First-principles data

Formula  Symmetry  Case  Theory  Remark  Result  lab value
HNaSi  P2₁/m  -  DFT-r2SCAN  -  volume 17 Å³ per atom  -
Br₂Cl₂Cs₂Pt  Pmm2  -  HISS  -  bulk modulus 10 GPa  -
FrCsAt2  P4/mmm  -  DFT-PBEsol  -  volume 50 Å³ per atom  -
As₂La₂O₂PdZn  P4̄m2  +1.6% axial strain along [100] at fixed cross-section  MACE-MPA-0 (machine-learned potential)  -  lowest optical phonon at the zone centre (negative if imaginary) 49.24 cm⁻¹  -
TaVPd10  C2/m  -  DFT-r2SCAN  -  lowest optical phonon at the zone centre (negative if imaginary) 73.46 cm⁻¹  -
BGa₂N₂P  Imm2  +2% axial strain in the [001] direction  DFT-PBEsol  -  lowest optical phonon at the zone centre (negative if imaginary) 164.4 cm⁻¹; mean lattice thermal conductivity at 300 K 71.45 W/(m K); mean lattice thermal conductivity at 300 K with a single isotope of each element 76.00 W/(m K)  -
β-As₂Te₃  -  biaxial ε∥ = +1.6%, (0001) plane  HSE06+D3(BJ)  -  volume 26 Å³ per atom  unstrained As2Te3 (C2/m): volume 28.45 Å³/atom (diffraction)
GeO₄Pt  Cmmm  -  DFT-r2SCAN  -  density 9.013 g/cm³; mean distance to the nearest neighbour 1.912 Å; lattice constant a 6.339 Å; lattice constant b 6.350 Å; lattice constant c 3.037 Å; mean distance from the Ge site to its 6 nearest neighbours 1.906 Å  -
Cu2CdTiS2Se2  Fmm2  -  DFT-PBEsol  -  volume 21 Å³ per atom  -
In4N2PSb  P3m1  -  DFT-PBEsol  -  shear modulus (Hill average) 22.50 GPa; Young's modulus (Hill average) 61.06 GPa; elastic constant C11 105.0 GPa; elastic constant C12 48.99 GPa; elastic constant C13 51.66 GPa; elastic constant C33 128.2 GPa  -
AgAu2Al  P63/mmc  -  PET-OMat-S (machine-learned potential)  -  shear modulus (Hill average) 21.94 GPa; Young's modulus (Hill average) 61.49 GPa; elastic constant C11 133.7 GPa; elastic constant C12 109.4 GPa; elastic constant C13 78.83 GPa; elastic constant C33 137.8 GPa  -
Ag₂LaNi₃  Cmmm  -  DFT-PBEsol  without LO-TO splitting  top optical phonon 283 cm⁻¹  -
Ti2RhPtSi2  P-6m2  -  DFT (LDA)  -  volume 14 Å³ per atom  -
MgSeTeZn  Cc  -  DFT-r2SCAN  -  mean electron mass 0.17 electron masses  -
Br₆Cu₂Te  R3̄  +1.2% axial strain in the [11̄00] direction  r²SCAN+D3(BJ)  -  volume 28 Å³ per atom  -
Ge₂TaTi₃  I4mm  -  WC  -  calculated band gap 0.0 eV  -